Formula & Case & Method & Result & experimental value \\
\hline
1T-FeI2 & cell and atomic positions from r²SCAN+U+rVV10 & G0W0@HSE06 with spin-orbit coupling & theoretical E_g 3.01 eV & - \\
dioptase (CuSiO3·H2O) & - & rVV10 & volume 10.2 Å^3/atom & volume = 9.92 Å³/atom (diffraction) \\